{"formula": "orthorhombic Cd1 S3 Se1 Zn3", "sg": "Pma2", "xc": "r2SCAN", "lattice constant a [Å]": 7.901, "lattice constant b [Å]": 7.880, "lattice constant c [Å]": 5.575}
{"formula": "MgCd3SeTe3", "sg": "P3m1", "case": "neutral Te-on-Cd antisite (next to 1 Se and 3 Te), 32-atom cell, from the pure elements", "xc": "r2SCAN+SOC", "remark": "doubtful: it includes the strain energy of another functional's geometry", "formation energy [eV]": 2.63}
{"formula": "tetragonal N1 Ni2 Si2 Sr1", "sg": "I4/mmm", "case": "neutral silicon on the nickel site (Si_Ni), vs. pure elements, 30 atoms/cell", "xc": "OFR2", "remark": "doubtful: it includes the strain energy of another functional's geometry", "formation energy [eV]": 1.25}
{"formula": "orthorhombic Al3 As5 Ga3 P1", "sg": "Pmm2", "case": "neutral gallium on the arsenic site (Ga_As) (next to 4 Al), 24-atom supercell", "xc": "WC", "remark": "doubtful: the moment doesn't fit the electron count, so bands are partly filled on this k-mesh", "net spin moment of the cell [μB]": 0.701, "largest spin moment on one atom [μB]": 0.205}
{"formula": "orthorhombic N3 Sc2 Zr1(001)", "sg": "Immm", "case": "19.1 Å thin film", "xc": "r2SCAN", "mean distance to the nearest neighbour [Å]": 2.205, "distance between the film's outermost nuclei [Å]": 17.36, "shortest distance between two atoms [Å]": 2.120}
{"formula": "orthorhombic Ge2 Nb5 Ti1", "sg": "Amm2", "xc": "PBEsol", "computed band gap [eV]": 0.00}
{"formula": "monoclinic Co3 V2", "sg": "P21/m", "xc": "PBEsol", "lattice constant a [Å]": 4.292, "lattice constant b [Å]": 4.045, "lattice constant c [Å]": 6.720, "density [g/cm³]": 8.368, "mean distance to the nearest neighbour [Å]": 2.361, "mean distance from Co to its 12 nearest neighbours [Å]": 2.495}
{"formula": "tetragonal Ni1 Rh4(110)", "sg": "I4/m", "case": "12.5 Å thin film", "xc": "r2SCAN", "mean distance to the nearest neighbour [Å]": 2.567, "distance between the film's outermost nuclei [Å]": 11.36, "shortest distance between two atoms [Å]": 2.507}
{"formula": "orthorhombic C2 U1 W1(001)", "sg": "Pnma", "case": "11.0 Å thin film", "xc": "PBEsol", "work function [eV]": 4.86}
{"formula": "hexagonal La2 Pd1 Si3", "sg": "P6/mmm", "case": "neutral palladium monovacancy (V_Pd), 24-atom supercell", "xc": "r2SCAN", "density of states within about 0.4 eV of the Fermi level [states/eV per atom]": 0.436}
{"formula": "monoclinic Mo1 Se1 Te3 W1", "sg": "Pm", "case": "bismuth dopant on a tellurium site (Bi_Te) (site 3 of 6), Bi doping level: 16.7%", "xc": "LDA", "density of states within about 0.4 eV of the Fermi level [states/eV per atom]": 0.449}
{"formula": "cubic Be1 Hg3 S4", "sg": "P-43m", "xc": "r2SCAN", "computed band gap [eV]": 0.72}
{"formula": "tetragonal As4 Hg2 Si1 Sn1(100)", "sg": "I-4", "case": "9.0 Å thin film", "xc": "r2SCAN", "ionization energy [eV]": 5.11}
{"formula": "orthorhombic Cu1 I1 Mg1 P1", "sg": "Pmm2", "case": "neutral phosphorus on the copper site (P_Cu), vs. pure elements, 32 atoms/cell", "xc": "PBEsol", "formation energy [eV]": -0.25}
{"formula": "Ga3N2P", "sg": "Imm2", "case": "(100) surface, 5.1 Å film", "xc": "BEEF-vdW", "remark": "doubtful: it includes the strain energy of another functional's geometry", "surface energy [J/m²]": 1.11}
{"formula": "hexagonal Ge1 Nb1 Pt1(11-20)", "sg": "P-6m2", "case": "8.6 Å thin film", "xc": "r2SCAN", "surface energy [J/m²]": 1.56}
{"formula": "tetragonal silver zinc phosphate(100)", "sg": "I-4", "case": "7.7 Å thin film", "xc": "r2SCAN+rVV10", "computed band gap [eV]": 2.52}
{"formula": "Nb5Ru6Pd", "sg": "Immm", "case": "(001) surface, 6.4 Å film", "xc": "PBEsol", "work function [eV]": 4.77}
{"formula": "Ca1 Ru1 Sn1", "case": "slab cut parallel to the (100) plane, slab thickness of about 9 Å, surface indexed in the ordered cell", "xc": "LDA", "work function [eV]": 3.84}
{"formula": "chalcopyrite AgGaS2", "sg": "I-42d", "xc": "revTPSS", "computed band gap [eV]": 1.20, "experimental value": "band gap = 2.7 eV (77 K, photoluminescence excitation)"}
{"formula": "tetragonal Al6 Cr1 Ti1", "sg": "P4/mmm", "case": "neutral aluminum monovacancy (V_Al) (next to 8 Al and 4 Ti), vs. pure elements, 32 atoms/cell", "xc": "r2SCAN", "remark": "doubtful: it includes the strain energy of another functional's geometry", "formation energy [eV]": 2.24}
{"formula": "trigonal C1 Hf6 N2", "sg": "P-31m", "case": "neutral nitrogen monovacancy (V_N), vs. pure elements, 27 atoms/cell", "xc": "r2SCAN", "remark": "doubtful", "formation energy [eV]": 4.49}
{"formula": "monoclinic O16 Sn7 Ti1", "sg": "C2", "xc": "PBEsol", "energy of mixing from TiO2 and SnO2 in the Pbcn structure [meV/atom]": 8.577}
{"formula": "delafossite copper aluminum oxide", "sg": "R-3m", "case": "nickel dopant on an aluminum site (Ni_Al), substituted fraction x = 1/7", "xc": "r2SCAN-L", "remark": "doubtful: it includes the strain energy of another functional's geometry", "substitution energy [eV]": 5.29}
{"formula": "orthorhombic Co5 Mo1 Nb1 W1", "sg": "Amm2", "case": "neutral molybdenum monovacancy (V_Mo), vs. pure elements, 32 atoms/cell", "xc": "HSE06", "remark": "doubtful: it includes the strain energy of another functional's geometry", "formation energy [eV]": 0.57}
{"formula": "tetragonal Au2 Np1 Si2(100)", "sg": "I4/mmm", "case": "8.3 Å thin film", "xc": "PBEsol", "magnetic moment [μB per atom]": 0.84}
{"formula": "rhombohedral Ge3 Te4", "sg": "R-3m", "case": "2D slab, 1L", "xc": "r2SCAN+rVV10", "remark": "doubtful", "cleavage energy [J/m²]": 0.41}
{"formula": "rhombohedral Mn1 S6 Y2 Zr1", "sg": "R3", "xc": "r2SCAN", "largest spin moment on one atom [μB]": 4.409}
{"formula": "Sr2AgZn", "sg": "P4/mmm", "case": "(110) surface, 5.4 Å film", "xc": "PBEsol", "work function [eV]": 2.59}
{"formula": "Ca3N2", "sg": "C2/m", "xc": "r2SCAN", "formation energy [eV per atom]": -0.91, "experimental value": "Ca3N2 (Ia-3): formation enthalpy = -431 kJ/mol (298 K, Barin thermochemical tables)"}
{"formula": "rhombohedral Ag1 Pt1(0001)", "sg": "R-3m", "case": "9.4 Å thin film", "xc": "r2SCAN", "mean distance to the nearest neighbour [Å]": 2.795, "distance between the film's outermost nuclei [Å]": 7.066, "shortest distance between two atoms [Å]": 2.795}
{"formula": "trigonal Co2 Mo3 Ni1 Si3(11-20)", "sg": "P3m1", "case": "7.6 Å thin film", "xc": "PBEsol", "work function [eV]": 4.56}